Simulation summary

| Compound | Symmetry | System | experiment | Functional | Remark | Maximum zone-center phonon frequency (no LO-TO splitting) [cm-1] |
|---|---|---|---|---|---|---|
| Lu2Se3 | R-3c | - | - | PBEsol | without LO-TO splitting | 200 |
| BiTeF | P6_3mc | - | - | PBE0-1/3+SOC | without LO-TO splitting | 218 |
| KLiBeTe2 | P3m1 | - | - | LDA+U | without LO-TO splitting | 472 |
| CdZn4S4Te | R3m | - | - | PET-MAD-S 1.6 (machine-learned potential) | without LO-TO splitting | 340 |
| Sr2Fe2OS2Cl2 | I4/mmm | +1% uniaxial strain along [001] | - | MACE-MPA-0 (machine-learned potential) | without LO-TO splitting | 287 |
| MgPt2In | P4/mmm | - | - | HSE06 | without LO-TO splitting | 321 |
| CaRh2TlSi | I4mm | at 5 GPa | - | PBEsol | without LO-TO splitting | 403 |
| HfPtNiCu | F-43m | - | - | HSE06 | without LO-TO splitting | 175 |
| Ca3PBr3 | Pm-3m | - | - | LDA | without LO-TO splitting | 244 |
| SrCd2N2 | P-3m1 | - | - | PBEsol | without LO-TO splitting | 357 |
| MnCo5Sb | P4/mmm | - | - | PBEsol | without LO-TO splitting | 301 |
| HfW2TiSi4 | Pm | - | - | PBEsol | without LO-TO splitting | 430 |
| Sc2InAlN4 | C2/m | - | - | r2SCAN | without LO-TO splitting | 669 |
| CsLiI2 | P4/nmm | -3% uniaxial strain along [001] | - | PBEsol | without LO-TO splitting | 345 |
| Sr3Se2Te | P-3m1 | - | - | PET-OMAD-S (machine-learned potential) | without LO-TO splitting | 175 |
| GaAl4P2As3 | I-4m2 | - | - | GFN1-xTB (tight binding) | without LO-TO splitting | 400 |
| Pb2SeTe | R-3m | -1.5% biaxial strain in the (0001) plane | - | CHGNet 0.3.0 (machine-learned potential) | without LO-TO splitting | 104 |
| Ta2NbWRu2 | Cmmm | +3% uniaxial strain along [001], other dimensions held | - | HSE06 | without LO-TO splitting | 230 |
| Nb3Sb | Pm-3n | at 8 GPa | Nb3Sb (Pm-3n) at ambient pressure: highest zone-centre phonon 264.6 cm⁻¹ (single crystal, 33 K, Raman scattering) | r2SCAN | without LO-TO splitting | 263 |
| Ca3MnC4 | C2/m | - | - | PBEsol | without LO-TO splitting | 1520 |
| NiCu3 | Pmmm | - | - | MACE-MPA-0 (machine-learned potential) | without LO-TO splitting | 246 |
| LaSe2 | Immm | +2.25% biaxial strain in the (010) plane, other dimensions held | - | PBEsol | without LO-TO splitting | 280 |
| KNaSe | P4/nmm | - | - | PBEsol | without LO-TO splitting | 208 |
| TiAgCu4 | F-43m | - | - | PET-MAD-S 1.6 (machine-learned potential) | without LO-TO splitting | 361 |